DFT results

Compound	Symmetry	Case	Theory	Remark	Result	measured
Pd2V	Cmcm	on the lattice of VCu2	BLYP	-	density of states within about 0.2 eV of the Fermi level 0.877 states/eV per atom	-
tetragonal BaO2	I4/mmm	+1.5% shear strain between [001] and [110]	DFT-PBEsol	without LO-TO splitting	highest zone-center phonon frequency 919 cm-1	unstrained BaO2 (I4/mmm): highest zone-centre phonon = 843 cm⁻¹ (powder, Raman)
AcInSe2	R-3m	-	TM	-	calculated band gap 1.16 eV	-
F6MnPt	R-3	+1% uniaxial strain along [11-20]	DFT-PBEsol	-	net magnetic moment 0.00 μB/atom	-
InPd	P63/mmc	on the lattice of AuIn	DFT-PBEsol	-	density of states within about 0.2 eV of the Fermi level 0.380 states/eV per atom; mean Fermi velocity 8.404 10⁵ m/s	-
As2CoRuSr	I-4m2	-	PBEsol+DMFT	-	largest lasting moment of a d shell in the paramagnet 0.091 μB; largest instantaneous moment of a d shell 1.465 μB; mass enhancement of the quasiparticles 1.171	-
As3Ga2In2Sb	Amm2	on the lattice of In2Ga2P3Sb	DFT (r2SCAN)	doubtful: the gap is so narrow that the bands may be crossed or inverted	calculated band gap 0.02 eV	-
Ag2P	Fm-3m	-	r2SCAN+SOC	-	volume 18.5 Å³/atom	-